First-principles data

Crystal	Symmetry	Case	Theory	V/N [A^3/atom]	measured
Pt7Cu	Fm-3m	+3% biaxial strain in the (001) plane	MEAM (force field)	15.0	unstrained Pt7Cu (Fm-3m): volume = 14.77 Å³/atom (diffraction)
rhombohedral SnPbSi4CGe5	R3	(0001) plane strained biaxially by +2.4%	PET-MAD-S 1.6 (machine-learned potential)	22.2	-